Computed values

[DFT-PBE] Ni3Fe [Pmmn]: volume = 11 Å³ per atom; vs measured: Ni3Fe (Pm-3m): volume 11.14 Å³/atom (diffraction)